When HfN (Fm-3m) at ambient pressure is measured, the volume is 11.53 Å³/atom (diffraction). At the GGA-PBE level, HfN (hafnium nitride) in P6_3/mmc, #194 (P = 10 GPa) shows a volume per atom of 11.2 A^3/atom.

At the GGA-PBE level, YSc4AlN6 in C2, #5 (remark: doubtful) shows a conduction-band effective mass of 0.26 m₀.